Computed values

Calculations on half-Heusler TiRhSb [F-43m] with vdW-DF (remark: without LO-TO splitting) yield a highest-frequency Γ mode without LO–TO splitting of 205 1/cm.

Calculations on Sr2ZnCd3Sn2Si2 [C2] (on the lattice of Sr2ZnCd3Ge2Si2) with PET-OMat-S (machine-learned potential) (remark: without LO-TO splitting) yield a highest-frequency Γ mode without LO–TO splitting of 345 1/cm.

With optB86b-vdW, we obtain for cubic GaSb ((001)-plane biaxial strain: +2%) (remark: without LO-TO splitting) a highest-frequency Γ mode without LO–TO splitting of 210 1/cm. Measurements on GaSb (F-43m) find a highest zone-centre phonon of 226 cm⁻¹ (by Raman scattering, on a bulk sample).

Calculations on ordered AlP0.5Sb0.5 [R3m, rhombohedral] (3 GPa) with DFT-PBEsol (remark: without LO-TO splitting) yield a highest-frequency Γ mode without LO–TO splitting of 447 1/cm.

With DFT-PBEsol, we obtain for ordered Cs2Se0.5S2.5 [Cm, monoclinic] (at the lattice parameters of Fr4SeS5) (remark: without LO-TO splitting) a highest-frequency Γ mode without LO–TO splitting of 455 1/cm.

With PET-MAD-S 1.6+D3(BJ) (machine-learned potential), we obtain for Au1 Fr1 S1 [Cmcm, orthorhombic] (remark: doubtful: it relaxed to a cell whose proportions differ from the given one's by over 8%; without LO-TO splitting) a highest-frequency Γ mode without LO–TO splitting of 360 1/cm.

With DFT-PBEsol, we obtain for C2 Hf1 Sc1 [P6_3/mmc, hexagonal] (remark: without LO-TO splitting) a highest-frequency Γ mode without LO–TO splitting of 586 1/cm.

With HSEsol, we obtain for Ge5Si3 [R3m] (remark: without LO-TO splitting) a highest-frequency Γ mode without LO–TO splitting of 421 1/cm.